Simulation summary

rhombohedral Na2TiTeO6 [R3, No. 146] was studied in DFT-HSE06, where its calculated band gap equals 4.5 eV.

hexagonal NdAgHg [P-6m2, No. 187] was studied in r²SCAN+rVV10 (remark: 4f levels left out), where its calculated band gap equals 0.0 eV.

Within DD-r²SCANH with spin-orbit coupling, monoclinic Sn2O(PO4)2 [C2/m, No. 12] is found to have a calculated band gap of 6.4 eV.

Within DFT-r2SCAN, Ho2AgO4 [Cmce] (remark: 4f levels left out) is found to have a calculated band gap of 0.3 eV.

Within PBE0, CsCl-type CaTe is found to have a calculated band gap of 1.0 eV. Experiment gives CaTe (Fm-3m) an optical gap of 4.1 eV.

monoclinic Cu2ZnSiSeS3 [Cm, No. 8] was studied in DD-r²SCANH with spin-orbit coupling, where its calculated band gap equals 2.4 eV.

tetragonal Zr4ZnSi [P4/mcc, No. 124] was studied in DFT-r2SCAN, where its calculated band gap equals 0.0 eV.

Ba2S3 [I41md] was studied in DFT-HSE06, where its calculated band gap equals 2.6 eV.

monoclinic Sr2CaWO6 was studied in DFT-HSE06, where its calculated band gap equals 4.7 eV. Experiment gives it an optical gap of 3.6 eV (at room temperature, from the onset of optical absorption).

Within DFT-HSE06, orthorhombic TbBS3 [Pna2_1, No. 33] (remark: 4f levels left out) is found to have a calculated band gap of 3.3 eV.

monoclinic Ca5P8 [C2/m, No. 12] was studied in an optimally tuned hybrid, where its calculated band gap equals 2.0 eV.

Cu2HgSiTe3Se [Cm] was studied in DFT-HSE06, where its calculated band gap equals 0.7 eV.

orthorhombic CsZnI3 [Cmc2_1, No. 36] (start: r²SCAN) was studied in GW (G0W0 from r²SCAN), where its calculated band gap equals 5.1 eV.

Within DFT-HSE06, triclinic CuV2O6 [P-1, No. 2] is found to have a calculated band gap of 3.3 eV.

Within HSE06+D3, Sr2SCl2 [P-3m1] is found to have a calculated band gap of 4.9 eV.

Within DFT-HSE06, tetragonal Mg2ZnN2 [I4/mmm, No. 139] is found to have a calculated band gap of 1.3 eV.